rigid-ion Morse (force field) predicts that GeSi3O8 [Cmmm] (+0.5% biaxial strain in the (001) plane) has a mean atomic volume of 9 Å^3/atom. Experiment gives unstrained ZnSe (P63mc) a volume of 22.39 Å³/atom (diffraction). Stillinger-Weber (force field) predicts that wurtzite ZnSe (under biaxial strain of +2% in the (0001) plane) has a mean atomic volume of 23 Å^3/atom. In experiments on unstrained MgTe (P63mc), the volume is 32.42 Å³/atom (diffraction). SevenNet-0+D3(BJ) (machine-learned potential) predicts that wurtzite MgTe (under biaxial strain of -1.2% in the (0001) plane) has a mean atomic volume of 33 Å^3/atom. PBEsol gives Ga₃AlN₂As₂ [Cmm2] a mean atomic volume of 16 Å^3/atom. In experiments on unstrained TiSi2 (Fddd), the volume is 14.14 Å³/atom (diffraction). PET-MAD-S 1.6 (machine-learned potential) gives C54 TiSi₂ [Fddd] ([010] axis strained uniaxially by +2.4%) a mean atomic volume of 14 Å^3/atom. PBEsol predicts that BaCoFeAs₂ [I-4m2] (under biaxial strain of -2% in the (001) plane) has a mean atomic volume of 19 Å^3/atom. Experimentally, NbC (Fm-3m) has a volume of 11.16 Å³/atom (diffraction). PBEsol gives rock salt NbC a mean atomic volume of 11 Å^3/atom. PET-OMAD-S (machine-learned potential) predicts that Zn2SSe [P-4m2] has a mean atomic volume of 21 Å^3/atom. PW91 predicts that TiTaGe₂ [Pmm2] has a mean atomic volume of 17 Å^3/atom. MACE-MPA-0 (machine-learned potential) gives Na₄RuIrO₆ [C2] a mean atomic volume of 12 Å^3/atom. In the lab, unstrained SiC (8-layer polytype, P63mc) shows a volume of 10.34 Å³/atom (diffraction). PET-MAD-S 1.6 (machine-learned potential) predicts that 8H-SiC (under biaxial strain of +1% in the (0001) plane) has a mean atomic volume of 11 Å^3/atom. PET-OMat-S (machine-learned potential) predicts that EuGaO₃ [C2/m] ([100] axis strained uniaxially by -0.8%) has a mean atomic volume of 14 Å^3/atom.